TaAl8 in I4/mmm
functional: DFT (r2SCAN)
mean atomic volume: 16.0 Å^3/atom

GeAs4S7 in P-3m1
functional: vdW-DF3-opt1
mean atomic volume: 20.0 Å^3/atom

AuAl2S3I in Cm
functional: hybrid DFT (HSE06)
formation energy: -0.84 eV/atom

Ca3SiN3 in R-3, on the lattice of Sr3SiN3
functional: DFT (r2SCAN)
effective mass of electrons: 0.78 m₀

InAl2Ga2N3As2 in Cm
functional: vdW-DF
calculated energy gap: 0.00 eV

CH4N2Te in P21212, at 0.5 GPa
functional: HSE06+D3
calculated minimum direct band gap: 2.921 eV

InGa5P2As4 in Pm, biaxially strained by +1.2% in the (001) plane
functional: DSH
calculated energy gap: 1.37 eV

BaSbSe2F in P21/c
functional: r²SCAN+D3(BJ)-ATM
orientationally averaged effective hole mass (harmonic average): 2.187 m₀

Ti2Bi in I4/mmm, at p = 4 GPa
functional: TM
average DOS within approximately ±0.2 eV of the Fermi level: 1.171 states/eV per atom

Ag2CuSiSe4 in I-42m
functional: TPSS
average DOS within approximately ±0.2 eV of the Fermi level: 0.655 states/eV per atom

CrAsSe in Pca2_1, parallel spin alignment
functional: LDA+U
net spin moment: 1.00 Bohr magnetons per atom

MgCo6GaC2 in Fm-3m, in the ferromagnetic phase
functional: DFT-PBEsol
formation energy: -0.16 eV/atom

AgAlS2 in R-3m
functional: DFT (r2SCAN)
formation energy: -0.88 eV/atom

Sc2CoSn in P4/mmm
functional: MACE-MPA-0 (machine-learned potential)
formation energy: -0.47 eV/atom

cinnabar-type HgSe in P3221
functional: GW (G₀W₀@HSE06)
calculated minimum direct band gap: 1.785 eV
median of the energy distribution of optical transitions: 4.550 eV
experiment: HgSe (F-43m): band gap 0.0 eV (zero-gap material)

TiCu2Al in P6_3/mmc
functional: EAM (force field)
mean atomic volume: 15.5 Å^3/atom
experiment: TiCu2Al (Fm-3m): volume 13.66 Å³/atom (diffraction)

Y2MnPt3Si4 in P-4m2
functional: SG4
mean atomic volume: 16.4 Å^3/atom

cubic Mg2Ge, under uniaxial strain of -1% in the [001] direction
functional: DFT (r2SCAN)
calculated energy gap: 0.35 eV
experiment: unstrained Mg2Ge (CaF2 type, Fm-3m): band gap 0.57 eV (indirect, optical)

CuAsN2 in P1
functional: DFT-PBEsol
optical reflectivity at a wavelength of 589 nm: 24.59 %
refractive index n (λ = 589 nm): 2.306
extinction coefficient at 589 nm: 1.141
refractive index n (λ = 193 nm): 2.090
extinction coefficient at 193 nm: 1.476

Na2Se5 in C2/m, sheared by +2.25% between the [001] and [010] axes
functional: TASK
calculated energy gap: 1.11 eV

Sc3RhCo2Ge3 in Amm2
functional: PBEsol+DMFT
maximum PM-phase persistent d-shell moment: 0.247 μB
largest instantaneous d-shell magnetic moment: 1.464 μB
quasiparticle mass enhancement: 1.321

NaGeBiTe3 in P3m1, under uniaxial strain of +1% in the [0001] direction
functional: rMGGAC
calculated minimum direct band gap: 1.701 eV

In6GaAs7 in R3
functional: DFT-PBEsol
formation energy: -0.21 eV/atom

Li2CaAsP in Fmm2, Fmm2 ordered phase
functional: DFT (r2SCAN)
mean atomic volume: 18.0 Å^3/atom